Computed values

DFT-PBEsol run on In4Sb3P (P-43m), +1.5% uniaxial strain along [110] (remark: without LO-TO splitting) finished: top zone-centre optical mode = 277 cm-1
TPSS run on tantalum niobium carbide (TaNbC₂) (P4/mmm), +1.5% uniaxial strain along [110] finished: cell volume per atom = 11.3 Å3/atom
DFT-r2SCAN run on palladium(II) bromide, ultrathin sheet, on the lattice of NiBr2 finished: electronic DOS in a window of about ±0.2 eV centered on the Fermi energy = 1.960 states/eV per atom
optB88-vdW run on SnSi₂Ge₃ (Imm2), -0.5% uniaxial strain along [001] finished: strain energy Es = 0.153 meV/atom, uniaxial stress (tension positive) = -0.410 GPa
SevenNet-l3i5 (machine-learned potential) run on cerium hexaboride (Pm3̄m), +0.5% uniaxial strain along [111] finished: strain energy Es = 0.120 meV/atom, uniaxial stress (tension positive) = 0.772 GPa
PBE+D3(BJ) run on zinc tin oxide (ZnSnO₂) (Pm) finished: cell volume per atom = 15.0 Å3/atom
MACE-MPA-0+D3(BJ) (machine-learned potential) run on ZnMgBr₂I₂ (Pmm2) finished: frequency of the lowest Γ-point optical mode (negative values denote imaginary frequencies) = 28.94 cm-1
DFT-r2SCAN run on HZO (P4̄m2), on the lattice of HfTiO4 (remark: doubtful: the result may have an error that comes from the set-up or the analysis) finished: average electron effective mass = 0.96 m_0
SCAN run on lutetium niobate (P4̄m2), at 8 GPa finished: cell volume per atom = 10.8 Å3/atom
DFT-PBEsol run on GeSnO₄ (Cmmm) finished: incompressibility = 211 GPa
r2SCAN+D3(BJ) run on NbBr4 (C2/m), +1.5% biaxial strain in the (100) plane finished: calculated VBM–CBM gap = 1.04 eV
DFT-PBE run on MoNiSi2 (Pmn21) (remark: doubtful) finished: electronic DOS in a window of about ±0.2 eV centered on the Fermi energy = 0.205 states/eV per atom
DFT (LDA) run on Pd₂Ni₂GeSi₃ (Pm) (remark: doubtful: it includes the strain energy of another functional's geometry) finished: heat of formation = -0.53 eV per atom
DFT-PBEsol run on niobium disulfide, ultrathin sheet finished: electronic DOS in a window of about ±0.2 eV centered on the Fermi energy = 0.587 states/eV per atom
PET-OMat-S (machine-learned potential) run on hcp iridium, at 20 GPa finished: cell volume per atom = 13.8 Å3/atom; vs experimental value: Ir (Fm-3m) at ambient pressure: volume 14.15 Å³/atom (diffraction)
HSE06@PBE run on Sn₃S₅Se (P3m1) finished: calculated direct band gap = 1.918 eV
DFT-PBE run on zirconium titanium molybdenum carbide (ZrTiMoC) (P6̄m2) (remark: doubtful: it includes the strain energy of another functional's geometry) finished: heat of formation = -0.25 eV per atom
DFT-PBEsol run on Ga₄SbAs₃ (P3m1) finished: a-axis lattice constant = 4.088 Å, unit-cell parameter c = 13.48 Å, crystallographic density Dx = 5.325 g/cm^3, average distance from each atom to its closest neighbor = 2.488 Å
MACE-MPA-0 (machine-learned potential) run on Sn₂CGe (P6₃mc), +1% biaxial strain in the (0001) plane finished: strain energy Es = 1.268 meV/atom, mean in-plane stress σ∥ (positive = tensile) = 0.919 GPa
DFT (LDA) run on cesium rubidium silver fluoride (CsRbAg₂F₆) (I422) (remark: doubtful) finished: electronic DOS in a window of about ±0.4 eV centered on the Fermi energy = 0.254 states/eV per atom
RPBE run on titanium germanide (TiGe) (F4̄3m) finished: cell volume per atom = 26.2 Å3/atom
PBE0@PBE run on tetragonal zirconia, +3% biaxial strain in the (001) plane finished: calculated VBM–CBM gap = 6.18 eV; vs experimental value: unstrained ZrO2 (tetragonal, P42/nmc): band gap 5.8 eV
r2SCAN+rVV10 run on HfSn₂GeO₈ (Pm) finished: Debye temperature derived from elastic moduli = 380.1 K
DFT-r2SCAN run on titanium selenide (Ti₃Se₄) (C2/m), +1.5% shear strain between [001] and [010] finished: net magnetization = 0.52 μB per atom